Calculated properties

crystal  symmetry  case  functional  remark  result  observed
WSn2S6  R-3  -  rVV10  -  second-order elastic constant C<sub>44</sub> 12.21 GPa; Poisson's ratio (Voigt–Reuss–Hill average) 0.252  -
GaB2NAs2  P3m1  -  SevenNet-0 (machine-learned potential)  -  second-order elastic constant C<sub>44</sub> 32.40 GPa; Poisson's ratio (Voigt–Reuss–Hill average) 0.328; polycrystalline longitudinal sound velocity 5.576 km/s; transverse sound velocity v<sub>t</sub> of the polycrystalline aggregate 2.821 km/s; elastic Debye temperature θ<sub>D</sub> 393.5 K  -
Mo<sub>2</sub>CrMn  Fm-3m, no. 225  -  r2SCAN meta-GGA  -  second-order elastic constant C<sub>44</sub> 99.49 GPa; Poisson's ratio (Voigt–Reuss–Hill average) 0.323; polycrystalline longitudinal sound velocity 6.748 km/s; transverse sound velocity v<sub>t</sub> of the polycrystalline aggregate 3.448 km/s; elastic Debye temperature θ<sub>D</sub> 485.2 K  -
Ta<sub>3</sub>TiW<sub>2</sub>C<sub>3</sub>  P3m1, no. 156  -  r2SCAN meta-GGA  doubtful: the cell is unstable against strain in DFT  second-order elastic constant C<sub>44</sub> 76.70 GPa; Poisson's ratio (Voigt–Reuss–Hill average) 0.311; polycrystalline longitudinal sound velocity 5.530 km/s; transverse sound velocity v<sub>t</sub> of the polycrystalline aggregate 2.894 km/s; elastic Debye temperature θ<sub>D</sub> 408.3 K  -
CuK4RbSb2  R-3m  -  PBEsol+D3  -  second-order elastic constant C<sub>44</sub> -1.19 GPa  -
BAl<sub>4</sub>As<sub>4</sub>Sb  I-4m2, no. 119  -  PET-OMat-S (machine-learned potential)  -  second-order elastic constant C<sub>44</sub> 45.34 GPa; Poisson's ratio (Voigt–Reuss–Hill average) 0.270; calculated Vickers hardness (empirical relation) 5.702 GPa; polycrystalline longitudinal sound velocity 5.508 km/s; transverse sound velocity v<sub>t</sub> of the polycrystalline aggregate 3.092 km/s; elastic Debye temperature θ<sub>D</sub> 361.8 K  -
CaGa<sub>2</sub>Te<sub>4</sub>  P-42m, no. 111  -  PET-MAD-S 1.6 (machine-learned potential)  -  second-order elastic constant C<sub>44</sub> 0.30 GPa; Poisson's ratio (Voigt–Reuss–Hill average) 0.430  -
Mn6ZnSnN2  P4/mmm  -  MACE-MPA-0 (machine-learned potential)  -  second-order elastic constant C<sub>44</sub> 64.17 GPa; Poisson's ratio (Voigt–Reuss–Hill average) 0.237; polycrystalline longitudinal sound velocity 4.865 km/s; transverse sound velocity v<sub>t</sub> of the polycrystalline aggregate 2.856 km/s; elastic Debye temperature θ<sub>D</sub> 414.3 K  -
Hf<sub>2</sub>PdNi<sub>3</sub>Al<sub>2</sub>  P3m1, no. 156  -  MACE-MPA-0 (machine-learned potential)  -  second-order elastic constant C<sub>44</sub> 59.37 GPa; Poisson's ratio (Voigt–Reuss–Hill average) 0.317; polycrystalline longitudinal sound velocity 5.090 km/s; transverse sound velocity v<sub>t</sub> of the polycrystalline aggregate 2.636 km/s; elastic Debye temperature θ<sub>D</sub> 355.1 K  -
CaRuFeGe<sub>2</sub>  I-4m2, no. 119  -  PET-OMat-S (machine-learned potential)  -  second-order elastic constant C<sub>44</sub> 51.86 GPa; Poisson's ratio (Voigt–Reuss–Hill average) 0.314; polycrystalline longitudinal sound velocity 4.784 km/s; transverse sound velocity v<sub>t</sub> of the polycrystalline aggregate 2.494 km/s; elastic Debye temperature θ<sub>D</sub> 318.8 K  -
dhcp Pd  -  -  PET-MAD-S 1.6 (machine-learned potential)  -  second-order elastic constant C<sub>44</sub> 33.88 GPa; Poisson's ratio (Voigt–Reuss–Hill average) 0.392; polycrystalline longitudinal sound velocity 4.357 km/s; transverse sound velocity v<sub>t</sub> of the polycrystalline aggregate 1.838 km/s; elastic Debye temperature θ<sub>D</sub> 251.2 K  Pd (Fm-3m): Poisson's ratio = 0.39 (polycrystal, 295 K); Pd (cubic, Fm-3m): transverse speed of sound = 2.005 km/s (0 K); Pd (fcc, Fm-3m): longitudinal speed of sound = 4540 m/s (293 K); Pd (phase not stated): Debye temperature = 275 K (calorimetric, at T about half the Debye temperature)
V<sub>3</sub>RhGaTe<sub>8</sub>  R3m, no. 160  -  SevenNet-0 (machine-learned potential)  -  second-order elastic constant C<sub>44</sub> 8.76 GPa; Poisson's ratio (Voigt–Reuss–Hill average) 0.304; polycrystalline longitudinal sound velocity 2.429 km/s; transverse sound velocity v<sub>t</sub> of the polycrystalline aggregate 1.290 km/s; elastic Debye temperature θ<sub>D</sub> 144.8 K  -
Co<sub>3</sub>Rh<sub>5</sub>  P4/mmm, no. 123  -  r2SCAN meta-GGA  doubtful  second-order elastic constant C<sub>44</sub> 149.4 GPa; Poisson's ratio (Voigt–Reuss–Hill average) 0.296; polycrystalline longitudinal sound velocity 5.675 km/s; transverse sound velocity v<sub>t</sub> of the polycrystalline aggregate 3.053 km/s; elastic Debye temperature θ<sub>D</sub> 431.2 K  -
Ta<sub>7</sub>Pd<sub>6</sub>  R-3m, no. 166  fixed Ta<sub>7</sub>Ni<sub>6</sub> cell  MACE-MPA-0 (machine-learned potential)  -  second-order elastic constant C<sub>44</sub> 65.99 GPa; Poisson's ratio (Voigt–Reuss–Hill average) 0.365; polycrystalline longitudinal sound velocity 5.452 km/s; transverse sound velocity v<sub>t</sub> of the polycrystalline aggregate 2.510 km/s; elastic Debye temperature θ<sub>D</sub> 344.2 K  -
Hf<sub>2</sub>Nb<sub>2</sub>Ge<sub>3</sub>  R-3m, no. 166  -  MACE-MPA-0 (machine-learned potential)  -  second-order elastic constant C<sub>44</sub> 81.76 GPa; Poisson's ratio (Voigt–Reuss–Hill average) 0.361; polycrystalline longitudinal sound velocity 4.184 km/s; transverse sound velocity v<sub>t</sub> of the polycrystalline aggregate 1.948 km/s; elastic Debye temperature θ<sub>D</sub> 242.8 K  -
Mg<sub>6</sub>S<sub>5</sub>Se  R3m, no. 160  -  PET-OMAD-S (machine-learned potential)  -  second-order elastic constant C<sub>44</sub> 14.30 GPa; Poisson's ratio (Voigt–Reuss–Hill average) 0.363; polycrystalline longitudinal sound velocity 5.726 km/s; transverse sound velocity v<sub>t</sub> of the polycrystalline aggregate 2.655 km/s; elastic Debye temperature θ<sub>D</sub> 312.5 K  -
NbTaAl  P6<sub>3</sub>/mmc, no. 194  -  PET-OMAD-S (machine-learned potential)  -  second-order elastic constant C<sub>44</sub> 42.01 GPa; Poisson's ratio (Voigt–Reuss–Hill average) 0.332; polycrystalline longitudinal sound velocity 5.012 km/s; transverse sound velocity v<sub>t</sub> of the polycrystalline aggregate 2.516 km/s; elastic Debye temperature θ<sub>D</sub> 327.9 K  -
EuAu<sub>3</sub>Ga  I4mm, no. 107  -  MACE-MPA-0 (machine-learned potential)  doubtful: it relaxed to a cell whose proportions differ from the given one's by over 8%  second-order elastic constant C<sub>44</sub> 2.94 GPa; Poisson's ratio (Voigt–Reuss–Hill average) 0.461; polycrystalline longitudinal sound velocity 2.486 km/s; transverse sound velocity v<sub>t</sub> of the polycrystalline aggregate 0.672 km/s; elastic Debye temperature θ<sub>D</sub> 81.11 K  -
SrPtO<sub>3</sub>  P6<sub>3</sub>22, no. 182  -  MACE-MPA-0 (machine-learned potential)  -  second-order elastic constant C<sub>44</sub> 38.84 GPa; Poisson's ratio (Voigt–Reuss–Hill average) 0.307; polycrystalline longitudinal sound velocity 4.381 km/s; transverse sound velocity v<sub>t</sub> of the polycrystalline aggregate 2.310 km/s; elastic Debye temperature θ<sub>D</sub> 306.6 K  -
Ge2SSe  P4/mmm  -  DFT-LDA  -  second-order elastic constant C<sub>44</sub> 35.57 GPa; Poisson's ratio (Voigt–Reuss–Hill average) 0.200; polycrystalline longitudinal sound velocity 5.199 km/s; transverse sound velocity v<sub>t</sub> of the polycrystalline aggregate 3.183 km/s; elastic Debye temperature θ<sub>D</sub> 386.6 K  -
K<sub>5</sub>AgO<sub>2</sub>Se  P4/mmm, no. 123  fixed K<sub>5</sub>AgO<sub>2</sub>Po cell  PET-MAD-S 1.6 (machine-learned potential)  -  second-order elastic constant C<sub>44</sub> 6.33 GPa; Poisson's ratio (Voigt–Reuss–Hill average) 0.288; polycrystalline longitudinal sound velocity 3.528 km/s; transverse sound velocity v<sub>t</sub> of the polycrystalline aggregate 1.925 km/s; elastic Debye temperature θ<sub>D</sub> 205.2 K  -
W<sub>2</sub>CrMn  Fm-3m, no. 225  fixed V<sub>2</sub>CrMn cell  SOGGA11  -  second-order elastic constant C<sub>44</sub> 134.0 GPa; largest single-site spin moment (m<sub>max</sub>) 0.000 μ_B; Poisson's ratio (Voigt–Reuss–Hill average) 0.333; polycrystalline longitudinal sound velocity 5.963 km/s; transverse sound velocity v<sub>t</sub> of the polycrystalline aggregate 2.983 km/s; elastic Debye temperature θ<sub>D</sub> 426.0 K  -
Ni12MgSi3  P4/mmm  -  SevenNet-0 (machine-learned potential)  -  second-order elastic constant C<sub>44</sub> 75.10 GPa; Poisson's ratio (Voigt–Reuss–Hill average) 0.349; polycrystalline longitudinal sound velocity 5.804 km/s; transverse sound velocity v<sub>t</sub> of the polycrystalline aggregate 2.796 km/s; elastic Debye temperature θ<sub>D</sub> 420.2 K  -
LaTiZr<sub>6</sub>  P-6m2, no. 187  -  MACE-MPA-0 (machine-learned potential)  -  second-order elastic constant C<sub>44</sub> 23.13 GPa; Poisson's ratio (Voigt–Reuss–Hill average) 0.376; polycrystalline longitudinal sound velocity 3.940 km/s; transverse sound velocity v<sub>t</sub> of the polycrystalline aggregate 1.758 km/s; elastic Debye temperature θ<sub>D</sub> 205.8 K  -
Mn<sub>2</sub>CSb  P6<sub>3</sub>/mmc, no. 194  -  PET-OMat-S (machine-learned potential)  -  second-order elastic constant C<sub>44</sub> 17.84 GPa; Poisson's ratio (Voigt–Reuss–Hill average) 0.361  -
Nb<sub>5</sub>Re<sub>2</sub>  R-3m, no. 166  -  PET-OMat-S (machine-learned potential)  -  second-order elastic constant C<sub>44</sub> 90.65 GPa; Poisson's ratio (Voigt–Reuss–Hill average) 0.340; polycrystalline longitudinal sound velocity 5.339 km/s; transverse sound velocity v<sub>t</sub> of the polycrystalline aggregate 2.632 km/s; elastic Debye temperature θ<sub>D</sub> 340.7 K  -
In<sub>2</sub>Al<sub>3</sub>N<sub>4</sub>P  I-4m2, no. 119  -  PET-OMAD-S (machine-learned potential)  -  second-order elastic constant C<sub>44</sub> 16.45 GPa; Poisson's ratio (Voigt–Reuss–Hill average) 0.396; calculated Vickers hardness (empirical relation) 4.823 GPa; polycrystalline longitudinal sound velocity 6.216 km/s; transverse sound velocity v<sub>t</sub> of the polycrystalline aggregate 2.575 km/s; elastic Debye temperature θ<sub>D</sub> 362.4 K  -
PdPtGe  P6<sub>3</sub>mc, no. 186  -  MACE-MPA-0 (machine-learned potential)  -  second-order elastic constant C<sub>44</sub> 54.33 GPa; Poisson's ratio (Voigt–Reuss–Hill average) 0.367; polycrystalline longitudinal sound velocity 4.063 km/s; transverse sound velocity v<sub>t</sub> of the polycrystalline aggregate 1.859 km/s; elastic Debye temperature θ<sub>D</sub> 246.6 K  -
P<sub>4</sub>Te<sub>3</sub>  R-3m, no. 166  -  SevenNet-l3i5 (machine-learned potential)  doubtful: it relaxed to a cell whose proportions differ from the given one's by over 8%  second-order elastic constant C<sub>44</sub> 11.10 GPa; Poisson's ratio (Voigt–Reuss–Hill average) 0.369; polycrystalline longitudinal sound velocity 2.861 km/s; transverse sound velocity v<sub>t</sub> of the polycrystalline aggregate 1.303 km/s; elastic Debye temperature θ<sub>D</sub> 149.3 K  -
In<sub>6</sub>GaAlN<sub>8</sub>  P3m1, no. 156  -  GFN1-xTB (tight binding)  -  second-order elastic constant C<sub>44</sub> 26.69 GPa; Poisson's ratio (Voigt–Reuss–Hill average) 0.322; calculated Vickers hardness (empirical relation) 4.979 GPa; polycrystalline longitudinal sound velocity 4.646 km/s; transverse sound velocity v<sub>t</sub> of the polycrystalline aggregate 2.379 km/s; elastic Debye temperature θ<sub>D</sub> 314.9 K  -
Hf<sub>2</sub>PtNi<sub>3</sub>Al<sub>2</sub>  P3m1, no. 156  -  MACE-MPA-0 (machine-learned potential)  -  second-order elastic constant C<sub>44</sub> 64.81 GPa; Poisson's ratio (Voigt–Reuss–Hill average) 0.317; polycrystalline longitudinal sound velocity 4.997 km/s; transverse sound velocity v<sub>t</sub> of the polycrystalline aggregate 2.588 km/s; elastic Debye temperature θ<sub>D</sub> 348.4 K  -
Sc4WMn5  P4/mmm  -  r2SCAN meta-GGA  doubtful: the cells may be in different spin or electronic states, so their differences needn't come from the stated change  second-order elastic constant C<sub>44</sub> 59.31 GPa  -